Computed values

compound	space group	system	measured	functional	calculated VBM–CBM gap [eV]
2H-WSe2	P6_3/mmc	+0.8% biaxial strain in the (0001) plane	unstrained WSe2 (2H, P63/mmc): band gap 1.3 eV (time-resolved ARPES)	PBE+D3(BJ)	0.86